When CaRhZn2 (R3m) is calculated with HSE06 (remark: without LO-TO splitting), the highest phonon wavenumber at q = 0 (without LO–TO splitting) is 229 cm-1.
When Sr2TeBr2 (R-3m, no. 166) (+1.5% uniaxial deformation along [0001]) is calculated with r2SCAN+D3(BJ) (remark: without LO-TO splitting), the highest phonon wavenumber at q = 0 (without LO–TO splitting) is 162 cm-1.
When orthorhombic nickel monosilicide (Pnma, no. 62) is calculated with SevenNet-l3i5 (machine-learned potential) (remark: without LO-TO splitting), the highest phonon wavenumber at q = 0 (without LO–TO splitting) is 357 cm-1. In the lab, NiSi (Pnma) shows a highest zone-centre phonon of 398 cm⁻¹ (film, Raman scattering at room temperature).
We ran PBEsol on Ta5V (P4/mmm, no. 123) (-1.5% uniaxial deformation along [110]) (remark: without LO-TO splitting) and found that its highest phonon wavenumber at q = 0 (without LO–TO splitting) is 212 cm-1.
When Ga2TaNbO8 (P2, no. 3) is calculated with HSE06 (remark: without LO-TO splitting), the highest phonon wavenumber at q = 0 (without LO–TO splitting) is 847 cm-1.
We ran PBEsol on Cs2LiTlCl6 (Fm-3m, no. 225) (+1.5% biaxial strain parallel to (001), zero out-of-plane strain) (remark: without LO-TO splitting) and found that its highest phonon wavenumber at q = 0 (without LO–TO splitting) is 253 cm-1.
We ran PBEsol on Ga2AlB2N5 (Cm, no. 8) (remark: without LO-TO splitting) and found that its highest phonon wavenumber at q = 0 (without LO–TO splitting) is 1020 cm-1.
We ran HSE06 on CaYPt2 (P4/mmm, no. 123) (+1.5% uniaxial deformation along [001], cell otherwise fixed) (remark: without LO-TO splitting) and found that its highest phonon wavenumber at q = 0 (without LO–TO splitting) is 220 cm-1.